DFT results

formula, space group, method, cell volume per atom [Å³/atom], expt.
Cs2Sc4O7, P-31m, r2SCAN+rVV10, 15, -
Ba25TiF54, P1, r²SCAN, 20, -
AgZnGaS3, C222_1, HSE, 21, -
NaTl11Pa4F32, Amm2, PBE0, 19, -
ScHf8Zr12Nb6N27, Fm-3m, r²SCAN, 12, -
ScSbO3, R3m, HSE, 15, -
TaPt3, Pm-3m, r²SCAN, 16, TaPt3 (Pmmn): volume = 15.39 Å³/atom (diffraction)
In3GaN4, P63mc, HSE06+D3, 14, -